DFT results

| Crystal | Space group | System | Functional | Volume [Å³ per atom] | measured |
|---|---|---|---|---|---|
| lead metastannate (PbSnO₃) | R-3 | ε_[1-100] = +3%, uniaxial | GGA-PBEsol | 16.3 | unstrained PbSnO3 (Fd-3m): volume = 15.39 Å³/atom (diffraction) |
| Hf₂ZrVN₄ | Pmmm | - | GGA-PBEsol | 10.9 | - |
| La2NiGaO6 | C2/m | spins alternating (010) planes | r²SCAN | 11.7 | - |
| 4H(a)-tantalum diselenide | - | under biaxial strain of +3% in the (0001) plane | r2SCAN+D3(BJ) | 23.2 | unstrained TaSe2 (P63/mmc): volume = 21.58 Å³/atom (diffraction) |